DFT results

Compound; Space group; System; Theory; V/N [Å³ per atom]; observed
GaP; -; biaxial ε∥ = -1.2%, (001) plane; PBEsol; 20; unstrained GaP (F-43m): volume 20.24 Å³/atom (diffraction)
ScC2; P6/mmm; -; r2SCAN; 8; -